First-principles data

- HfNbC2 (P4/mmm), +1.6% biaxial strain in the (100) plane: PET-MAD-S 1.6 (machine-learned potential) V/N 12.0 Å³ per atom
- WZ InAs: PBE V/N 29.5 Å³ per atom; vs experiment: InAs (F-43m): volume 27.79 Å³/atom (diffraction)
- Na3ScF6 (P21/c, no. 14), under biaxial strain of +2% in the (001) plane: PBEsol V/N 13.4 Å³ per atom; vs experiment: unstrained Na3ScF6 (P21/c): volume 13.20 Å³/atom (diffraction)
- ZnGeO2 (Cmc21, no. 36): PBE V/N 12.3 Å³ per atom
- MoMn3O8 (P2/m, no. 10), under biaxial strain of -1% in the (001) plane: SevenNet-l3i5 (machine-learned potential) V/N 10.6 Å³ per atom
- B4 MgO: SevenNet-l3i5 (machine-learned potential) V/N 12.2 Å³ per atom; vs experiment: MgO (Fm-3m): volume 9.34 Å³/atom (296 K, diffraction)
- cubic SrTiO3 (Pm-3m), +1.6% uniaxial strain along [111]: PET-OMAD-S (machine-learned potential) V/N 11.9 Å³ per atom; vs experiment: unstrained SrTiO3 (Pm-3m): volume 11.91 Å³/atom (diffraction)
- NbTiSi2 (Cmmm, no. 65): BLYP V/N 16.3 Å³ per atom
- CoSb6Te2 (P-62m, no. 189): r2SCAN V/N 27.1 Å³ per atom
- NbP (I41md, no. 109): PET-MAD-S 1.6 (machine-learned potential) V/N 16.0 Å³ per atom
- ordered Si0.5Sn0.5 (P63/mmc, no. 194): PBEsol V/N 21.9 Å³ per atom
- TaC (P63/mmc): optB86b-vdW V/N 13.1 Å³ per atom; vs experiment: TaC (Fm-3m): volume 11.04 Å³/atom (diffraction)
- PtPdSi2 (Pmn21, no. 31), +1.2% [100] uniaxial strain: revPBE V/N 15.5 Å³ per atom
- Mg3ZnS4 (Pm-3m), -0.75% biaxial strain in the (001) plane: PET-OMAD-S+D3(BJ) (machine-learned potential) V/N 16.2 Å³ per atom
- NaY2ScS4 (C2/m, no. 12), +1.5% [010] uniaxial strain: PBE V/N 20.7 Å³ per atom
- Pb3SSe2 (P-3m1): LDA V/N 24.0 Å³ per atom
- TiTaW2 (P-3m1, no. 164), -1% [11-20] uniaxial strain: PBEsol V/N 16.1 Å³ per atom
- TaNbMo2S8 (Pm), -2.4% uniaxial strain along [010]: rVV10 V/N 18.9 Å³ per atom
- SnWO5 (I4mm, no. 107): PET-MAD-S 1.6 (machine-learned potential) V/N 18.4 Å³ per atom
- Mg3MnZn2O6 (P3m1, no. 156): PBEsol (remark: not the ground state) V/N 12.1 Å³ per atom
- CuIn2SnO6 (P-6m2, no. 187), under biaxial strain of +1% in the (0001) plane: CHGNet 0.3.0 (machine-learned potential) V/N 13.2 Å³ per atom
- Ta2Nb2C2TeS (Pmm2, no. 25): revPBE V/N 15.1 Å³ per atom
- TaWMo2Se8 (Pmm2, no. 25), under biaxial strain of -1.2% in the (010) plane: GFN1-xTB (tight binding) V/N 18.7 Å³ per atom
- wurtzite ZnO (P63mc, no. 186), under biaxial strain of +1.5% in the (0001) plane: PBEsol V/N 12.0 Å³ per atom; vs experiment: unstrained ZnO (P63mc): volume 11.90 Å³/atom (293 K, diffraction)
- Cs3Sb (Fm-3m, no. 225), at 2 gigapascals: PBE V/N 43.8 Å³ per atom
- SrPbRu2O6 (I-42m, no. 121), under biaxial strain of +1.6% in the (100) plane: MACE-MPA-0 (machine-learned potential) V/N 12.9 Å³ per atom
- Hf2Ti3N5 (I4/mmm), +3.6% uniaxial strain along [001]: PBE V/N 10.8 Å³ per atom
- VAl3O6 (R3, no. 146), under biaxial strain of -1% in the (0001) plane: PET-OMat-S (machine-learned potential) V/N 9.1 Å³ per atom
- zinc-blende CdTe (F-43m): bond-order (force field) V/N 34.1 Å³ per atom; vs experiment: volume 34.01 Å³/atom (diffraction)
- ordered GaP0.5Sb0.5 (R3m, no. 160): PBE V/N 25.3 Å³ per atom
- Mg2Cu (P6222, no. 180): PBEsol V/N 17.6 Å³ per atom; vs experiment: Mg2Cu (Fddd): volume 18.22 Å³/atom (diffraction)
- LaMoGe3 (P63/mmc, no. 194): PBE V/N 20.1 Å³ per atom